DFT results

| compound | symmetry | case | method | remark | volume [Å^3/atom] | observed |
|---|---|---|---|---|---|---|
| Ni-Au-Al compound NiAu$_6$Al | P4/mmm | - | MACE-MPA-0 (machine-learned potential) | - | 17 | - |
| Pd-Pt-Ni compound PdPt$_4$Ni$_3$ | I4/mmm | - | PET-OMat-S (machine-learned potential) | - | 14 | - |
| LiCa$_2$RuO$_6$ (lithium calcium ruthenium oxide) | I4/m | [110] axis strained uniaxially by +0.8% | PET-OMat-S (machine-learned potential) | - | 11 | - |
| C$_2$Ge$_5$SiSn$_2$ | Cm | (001) in-plane biaxial strain of +2% | PBEsol | - | 20 | - |
| Ba$_3$In$_2$O$_6$ (barium indium oxide) | I4/mmm | - | SevenNet-0 (machine-learned potential) | - | 18 | volume 17.29 Å³/atom (diffraction) |
| cubic Nb$_3$Sn | - | [001] axis strained uniaxially by +2.4% | HSE06 | - | 19 | unstrained Nb3Sn (Pm-3n): volume 18.64 Å³/atom (diffraction) |
| ordered ScSe$_{0.2}$S$_{0.8}$ | Immm | [100] axis strained uniaxially by -0.5% | HSEsol | - | 17 | - |
| PtAu | R-3m | - | EAM (force field) | - | 16 | - |
| BiLaSbY | R3m | [11$\bar{2}$0] axis strained uniaxially by +1% | HSE06 | - | 33 | - |
| Li-Mg-Ru-Zn compound Li$_3$MgRu$_4$Zn$_4$ | Cm | - | vdW-DF3-opt1 | - | 13 | - |
| LaCuGe | P63/mmc | - | MACE-MPA-0 (machine-learned potential) | - | 23 | - |
| Ti2VPtN | P4/mmm | - | rVV10 | - | 13 | - |
| C$_6$H$_{18}$SSi$_2$ | C2/c | under 8 GPa | r2SCAN+rVV10 | - | 7 | C6H18SSi2 (C2/c) at ambient pressure: volume 10.43 Å³/atom (100 K, diffraction) |
| LuS$_4$Sc$_5$Se$_4$ | P$\bar{1}$ | - | r²SCAN | - | 22 | - |
| Pt-Ni-Ag-Ga compound Pt$_2$NiAgGa$_4$ | Pm | - | HSE06 | - | 16 | - |
| BiInF$_6$ (bismuth indium fluoride) | R$\bar{3}$ | - | HSE06 | doubtful: it relaxed to a cell whose proportions differ from the given one's by over 8% | 20 | - |
| HfZrSn$_2$S$_8$ (hafnium zirconium tin sulfide) | C2/m | (001) in-plane biaxial strain of -2.4% | r²SCAN | - | 23 | - |
| NbS (niobium sulfide) | P4/nmm | - | vdW-DF3-opt2 | - | 16 | NbS (P-6m2): volume 15.55 Å³/atom (diffraction) |
| Ti$_2$ZrRuN$_4$ (titanium zirconium ruthenium nitride) | P$\bar{6}$m2 | under 6 GPa | HSE06 | - | 10 | - |
| Pb3SiSe | Imma | - | vdW-DF-C09 | - | 30 | - |
| Co-Ni compound CoNi$_2$ | P$\bar{3}$m1 | - | EAM (force field) | - | 11 | - |
| AlAsO4 | C2221 | -2% biaxial strain in the (001) plane | r²SCAN | - | 15 | unstrained AlAsO4 (P3121): volume 13.61 Å³/atom (173 K, diffraction) |
| Fe-Ga-Al compound FeGaAl | I4mm | - | r2SCAN+rVV10 | - | 12 | - |
| Ag$_2$HgPbS$_2$Te$_2$ | C2 | - | PET-MAD-S 1.6 (machine-learned potential) | - | 30 | - |
| hexagonal La$_2$O$_3$ | P$\bar{3}$m1 | [11$\bar{2}$0] axis strained uniaxially by -2% | PET-OMat-S (machine-learned potential) | - | 17 | unstrained La2O3 (Ia-3): volume 18.62 Å³/atom (diffraction) |
| C20H16Br4FeS8Se8 | P-1 | -0.8% biaxial strain in the (010) plane | rVV10 | - | 16 | - |
| Pd3Cd | Pm-3m | - | r2SCAN-L | - | 16 | - |
| Ti4VGe3 | I4/mcm | - | PBEsol | - | 15 | - |
| RePt3O6 | Cmmm | - | r2SCAN+rVV10 | - | 11 | - |
| Fe2PdPtTe8 | C2/m | +1% biaxial strain in the (001) plane | PBEsol | - | 23 | - |
| Pd-Au compound Pd$_3$Au | Cmmm | - | LDA | - | 15 | - |
| AgGa$_3$PdRhY$_3$ | P$\bar{6}$ | - | CHGNet 0.3.0 (machine-learned potential) | - | 20 | - |